Simulation summary

BVO4 in I-4, No. 82, F dopant on an O site (F_O), 1 out of 16 | LDA+U | net magnetic moment of the simulation cell (spin only) 1 μ_B | maximum atom-resolved spin moment 0.948 μ_B
Ga5Sb3PAs in P1, No. 1 | PET-OMat-S+D3(BJ) (machine-learned potential) | formation enthalpy -0.17 eV per atom
Cu2SnS3 in Cc, (010) surface, 11.6 Å film | HSEsol (remark: doubtful: the cells may differ in a second way, such as a distortion that only some of them made, so their differences needn't come from the stated change) | IP 5.49 eV; vs measured: Cu2SnS3 (Cc): ionisation energy 5.18 eV (powder, photoemission yield spectroscopy)
InAuSe2 in R3m, No. 160, neutral vacant Au site (Va_Au), 28-atom host supercell | GGA-PBEsol | average outward displacement of the defect's nearest neighbors -0.504 angstrom | largest host-atom relaxation distance 1.091 angstrom
SnPbSTe in R3m, No. 160, (11-20) surface, film thickness 6.6 Å | HSE06@PBE | IP 4.70 eV
geikielite (TiMgO3), (0001) surface, film thickness 13.9 Å | GGA-PBEsol | IP 5.93 eV
CoMn in P4/mmm, No. 123 | MEAM (force field) | K0 176 GPa
Al5Cu2Rh5Ti2 in P4mm, No. 99 | r²SCAN | magnetization M 0.04 μB/atom
ordered Ge0.5Si0.5O2 in Cmmm, No. 65, N dopant on an O site (N_O) (next to 1 Ge and 2 Si), 12.5% N-doped, +1% (001) epitaxial strain ({001} in tetragonal indexing) | HSE06@PBE | calculated HOMO-LUMO energy gap ΔEHL 2.423 eV | net magnetic moment of the simulation cell (spin only) 1 μ_B | maximum atom-resolved spin moment 0.308 μ_B
Mo2W in Fmmm, No. 69 | SevenNet-0 (machine-learned potential) | V/N 16.1 A^3/atom
Ga4Sc2AlInO12 in P1 | r²SCAN | effective mass of electrons 0.34 m_e
Zn8Hg2SeS5Te4 in R3m, No. 160 | GGA-PBEsol (remark: doubtful: the cell and its end members may not have kept one structure) | formation energy referenced to the R3m phases of HgZn4Se3Te2 and HgZn4S3Te2 2.557 meV atom⁻¹
Pd3PtSiGe3 in Pm, No. 6 | GGA-PBE | unit-cell parameter a 5.790 angstrom | unit-cell parameter b 3.603 angstrom | c-axis length 6.247 angstrom
CuNiCo in I4mm, No. 107, (110) surface, film thickness 8.8 Å | GGA-PBE | work function 4.67 eV
w-BN in P63mc, No. 186, (10-10) surface, film thickness 6.6 Å | HSE | IP 6.55 eV
A-type Lu2O3 in P-3m1, (0001) surface, 11.4 Å film | GGA-PBEsol | surface energy 0.87 J/m^2